Comparing methods with experiment: transverse speed of sound

RbCaF3 (Pm-3m). Calculations give 2.859 km/s with PBEsol, 2.922 km/s with LDA and 2.94 km/s with r²SCAN. In the lab it is 2.821 km/s (perovskite, 298 K, Hill average of measured single-crystal constants, ultrasonic pulse).

α-LiIO3. Calculations give 2.515 km/s with PET-OMAD-S (machine-learned potential), 2.4 km/s with PBEsol and 2.3 km/s with r²SCAN. In the lab it is 2.24 km/s (hexagonal, 298 K, Hill average of single-crystal elastic constants).

Ti2AlC MAX phase (P63/mmc). Calculations give 5.33 km/s with PBE, 5.47 km/s with revTPSS and 5.54 km/s with revPBE+D3. Measurements give 5400 m/s, or 5.4 km/s (211 MAX phase), 5.3 km/s (by ultrasonic pulse echo, on a polycrystal) and 5.298 km/s (polycrystal, ultrasonic speeds of sound).

rock-salt PbTe. Calculations give 1.79 km/s with optB86b-vdW, 1.84 km/s with r²SCAN+rVV10 and 1.861 km/s with LDA. In the lab it is 1610 m/s, or 1.61 km/s (300 K, ultrasonic pulse-echo) and 1600 m/s, or 1.6 km/s (NaCl type).

NaI (Fm-3m). Calculations give 1.555 km/s with PBEsol, 1.627 km/s with LDA and 1.53 km/s with PBE. Measurements give 1.518 km/s (NaCl structure, polycrystal, derived from elastic constants and density, VRH average).

omega-Zr (P6/mmm). Calculations give 2.067 km/s with EAM (force field), 2.488 km/s with LDA and 2.74 km/s with r²SCAN. Experiment gives 2.616 km/s (polycrystal, ultrasonic interferometry at about 7-11 GPa).

cubic perovskite KNiF3 (Pm-3m). Calculations give 3.16 km/s with PBE and 2.952 km/s with SevenNet-0 (machine-learned potential). Measurements give 3.382 km/s (perovskite, 298 K, Hill average of measured single-crystal constants, ultrasonic pulse).

Mg2GeO4 (Fd-3m). Calculations give 4.996 km/s with HSE06, 4.484 km/s with rigid-ion Morse (force field) and 4.999 km/s with r²SCAN. Experiment gives 4.9 km/s (spinel, polycrystal).